DFT results

We ran HSE06 on ZrTiS$_{3}$Se (space group P3m1, No. 156) (+3.6% shear deformation between [1$\bar{1}$00] and [0001]) and found that its calculated bandgap is 0.66 eV.
When macedonite (PbTiO$_{3}$) (uniaxial [110] strain of +1.5%) is calculated with r2SCANh, the calculated bandgap is 2.74 eV.
We ran PBE on NiZn$_{2}$O$_{3}$ (space group Cm, No. 8) (remark: not the ground state) and found that its calculated bandgap is 0.00 eV.
When PtNi$_{5}$Si$_{3}$ (space group Amm2, No. 38) (+2.4% (001) biaxial strain) is calculated with r2SCAN (remark: doubtful: it relaxed to a cell whose proportions differ from the given one's by over 8%), the calculated bandgap is 0.00 eV.
We ran HSE06 on LaTaO$_{4}$ (space group P$\bar{4}$m2, No. 115) and found that its calculated bandgap is 3.51 eV.
When ZrMoN$_{2}$ (space group R$\bar{3}$m, No. 166) (P = 20 GPa) is calculated with r2SCAN, the calculated bandgap is 0.00 eV.
We ran HSE06 on Ta$_{2}$O$_{5}$ (space group Pmmn, No. 59) (+1.5% (001) biaxial strain) and found that its calculated bandgap is 3.61 eV. As measured, unstrained Ta2O5 (phase not stated) has a band gap of 4.0 eV (approximate).
When PtS$_{2}$ (space group P$\bar{3}$m1, No. 164) (-1.5% axial strain along [11$\bar{2}$0] at fixed cross-section) is calculated with GFN1-xTB (tight binding), the calculated bandgap is 0.00 eV. Experimentally, unstrained PtS2 (P-3m1) has a band gap of 0.7 eV (powder, quoted from Hulliger).
When WO$_{3}$ (space group Cmcm, No. 63) (-3% axial strain along [100] at fixed cross-section) is calculated with PBEsol, the calculated bandgap is 1.30 eV. Experiment gives WO3 (P21/c) a band gap of 2.8 eV (n-type).
When HfCoSi$_{2}$ (space group Pmmm, No. 47) is calculated with PBE, the calculated bandgap is 0.00 eV.
When BAl$_{7}$N$_{8}$ (space group Pm, No. 6) is calculated with PBE, the calculated bandgap is 3.92 eV.
We ran LDA on NiAs-type NiS ((0001) plane strained biaxially by +2%, remaining dimensions unchanged) and found that its calculated bandgap is 0.00 eV. In experiments on unstrained NiS (hexagonal NiAs-type, low-temperature phase, P63/mmc), the band gap is 0.15 eV (single crystal, optical reflectivity).
We ran PBEsol on moissanite-6H (SiC) (-2.4% (11$\bar{2}$0) biaxial strain) and found that its calculated bandgap is 1.58 eV. In experiments on unstrained SiC (6H, P63mc), the band gap is 3.02 eV (298 K).
When GaAlO$_{3}$ (space group R3c, No. 161) (-0.5% (0001) biaxial strain) is calculated with HSE06@PBE, the calculated bandgap is 6.09 eV. In experiments on GaAlO3 (alloy, R-3c), the band gap is 6.45 eV (film, XPS energy-loss onset).
When Ge$_{2}$CO$_{6}$ (space group C2, No. 5) is calculated with PBE0@PBE, the calculated bandgap is 6.50 eV.
We ran LDA on Nb$_{2}$BAs (space group P6$_{3}$/mmc, No. 194) (constrained to the Nb$_{2}$CAs lattice) and found that its calculated bandgap is 0.00 eV.
When K$_{2}$PbF$_{6}$ (space group Fm$\bar{3}$m, No. 225) is calculated with LDA, the calculated bandgap is 3.54 eV.
When Bi2S3 (space group R-3m) (-1% uniaxial strain along [11-20]) is calculated with PBEsol+D3(BJ), the calculated bandgap is 0.27 eV. In the lab, unstrained Bi2S3 (phase not stated) shows a band gap of 1.3 eV (direct, approximate).
We ran PBEsol on wurtzite MgSe (space group P6$_{3}$mc, No. 186) and found that its calculated bandgap is 2.53 eV. In experiments on MgSe (zincblende, F-43m), the band gap is 4.0 eV.
We ran r2SCAN on HfTa$_{2}$C$_{3}$ (space group P2/m, No. 10) and found that its calculated bandgap is 0.00 eV.
We ran PW91 on GeSb$_{2}$Se$_{4}$ (space group I$\bar{4}$m2, No. 119) and found that its calculated bandgap is 0.00 eV.
We ran LDA on wurtzite CdTe (space group P6$_{3}$mc, No. 186) and found that its calculated bandgap is 0.56 eV. Experimentally, CdTe (P63mc) has a band gap of 1.47 eV (film, UV-Vis absorption).
When a 2D sheet of GeGaSbTe$_{4}$ is calculated with LDA (remark: doubtful: the gap is so narrow that the bands may be crossed or inverted), the calculated bandgap is 0.03 eV.
When Ir$_{2}$PtNiSi$_{4}$ (space group Pm, No. 6) is calculated with WC, the calculated bandgap is 0.00 eV.